DFT results

At the PBEsol level, TiWZn$_{4}$ (space group No. 123) shows a lowest optical phonon frequency at Γ (imaginary shown as negative) of 71.07 1/cm, a 300 K lattice-scattering resistivity along c of 51.61 uOhm cm, a dimensionless electron–phonon coupling λ$_{el}$-ph of 0.322 and an electron mean free path at 300 K of 9.946 nm.

At the PBEsol level, Zr$_{2}$Nb$_{2}$Pd (space group No. 139) shows an ab-plane ρ × λ of 8.584 10⁻¹⁶ Ω m², a c-axis resistivity scaling figure of merit (ρ$_{0λ}$) of 13.81 10⁻¹⁶ Ω m², a Poisson's ratio (Voigt–Reuss–Hill average) of 0.360, a polycrystalline longitudinal sound velocity of 4.990 km/s, a S-wave velocity of the polycrystalline material of 2.333 km/s and a θ$_{D}$ from elastic constants of 295.7 K.

At the HSE06 level, Br6K2LuRb (space group R3, no. 146) shows an electron effective mass of 0.38 m_e.

According to AK13, ordered In$_{0.25}$Ga$_{0.25}$Al$_{0.5}$N (space group No. 166) (at a pressure of 20 GPa) has a calculated band gap of 3.51 eV.

According to HSE06, Zr$_{6}$CoSe$_{2}$ (space group No. 189) has a calculated band gap of 0.00 eV.

At the PET-OMAD-S (machine-learned potential) level, Pb$_{4}$SnSTe$_{4}$ (space group No. 166) ((10-10) in-plane biaxial strain of -1%) (remark: without LO-TO splitting) shows a top zone-centre optical mode of 184 1/cm.

At the PET-OMat-S (machine-learned potential) level, VPd$_{3}$ (space group No. 221) (remark: not the ground state) shows a lowest optical phonon frequency at Γ (imaginary shown as negative) of 133.3 1/cm.

At the PBEsol level, BaLaNO (space group Cm) (remark: doubtful: it relaxed to a cell whose proportions differ from the given one's by over 8%) shows a mean high-frequency relative permittivity of 6.834 and a directionally averaged long-wavelength refractive index of 2.614.

At the CHGNet 0.3.0 (machine-learned potential) level, YLuV2O8 (space group I-4m2) (remark: without LO-TO splitting) shows a top zone-centre optical mode of 849 1/cm.

According to optB88-vdW, AlAsSiSe (space group P3m1) (remark: without LO-TO splitting) has a top zone-centre optical mode of 489 1/cm.

At the SevenNet-0 (machine-learned potential) level, BaSrCdSb$_{2}$ (space group No. 8) (remark: doubtful: it relaxed to a cell whose proportions differ from the given one's by over 8%) shows a VRH shear modulus G of 9.23 GPa, a Hill Young's modulus E$_{H}$ of 24.53 GPa, a highest Γ-point phonon frequency of the simulation cell of 122.6 1/cm, a formation energy referenced to the Cmc21 phases of Ba$_{2}$CdSb$_{2}$ and Sr$_{2}$CdSb$_{2}$ of 2.904 meV atom⁻¹, a Poisson's ratio (Voigt–Reuss–Hill average) of 0.329 and a polycrystalline longitudinal sound velocity of 2.654 km/s.

At the HSE06 level, Ti6Nb4CoPd (space group I4/mmm) (+1% biaxial strain in the (110) plane) shows a calculated band gap of 0.00 eV.

At the PET-OMat-S (machine-learned potential) level, HfGeSe (space group No. 129) shows an atomic volume of 19.0 Å³/atom. As measured, it has a volume of 18.61 Å³/atom (diffraction).

According to r2SCAN+rVV10, CoMo3 (space group Immm) (+0.5% uniaxial strain along [001]) has an atomic volume of 14.6 Å³/atom.

According to r2SCAN, SrAuZn2Sn (space group I4mm) (remark: without LO-TO splitting) has a top zone-centre optical mode of 167 1/cm.

According to PBEsol, Nb$_{6}$Cr (space group No. 12) (ε_[100] = -1%, uniaxial) has a D(E) averaged from about 0.2 eV below to about 0.2 eV above E$_{F}$ of 1.246 states/eV per atom, a total energy per atom referenced to zero strain of 0.286 meV atom⁻¹ and an applied uniaxial stress (σ > 0 for tension) of -0.968 GPa.

According to PBEsol, RbHgBiBr$_{6}$ (space group No. 149) has a bulk modulus B of 11 GPa.

At the HSE06 level, RbMg4Sb3 (space group P4/mmm) (at 2 GPa) shows a unit cell dimension a of 4.626 Å, a lattice parameter c of 10.89 Å, a ρ of 3.905 g/cm³ and an average distance from each atom to its closest neighbor of 2.943 Å.

According to SG4, Ag$_{2}$Cu$_{3}$Ge (space group No. 166) has an enthalpy of formation of -0.03 eV/atom.

At the r2SCAN level, Al$_{5}$B$_{2}$P$_{2}$N$_{5}$ (space group No. 160) shows an atomic volume of 11.1 Å³/atom.

At the PET-OMat-S+D3(BJ) (machine-learned potential) level, YInSe$_{3}$ (space group No. 8) shows an atomic volume of 28.4 Å³/atom.

At the r2SCAN-L level, SnSiC$_{3}$ (space group No. 166) shows a D(E) averaged from about 0.2 eV below to about 0.2 eV above E$_{F}$ of 0.112 states/eV per atom.

At the r2SCAN level, In$_{5}$N$_{2}$AsSb$_{2}$ (space group No. 8) shows a D(E) averaged from about 0.2 eV below to about 0.2 eV above E$_{F}$ of 0.112 states/eV per atom.

According to r2SCAN, Ag2MgGeTe4 (space group I-4) (remark: doubtful) has a mean high-frequency relative permittivity of 9.859 and a directionally averaged long-wavelength refractive index of 3.140.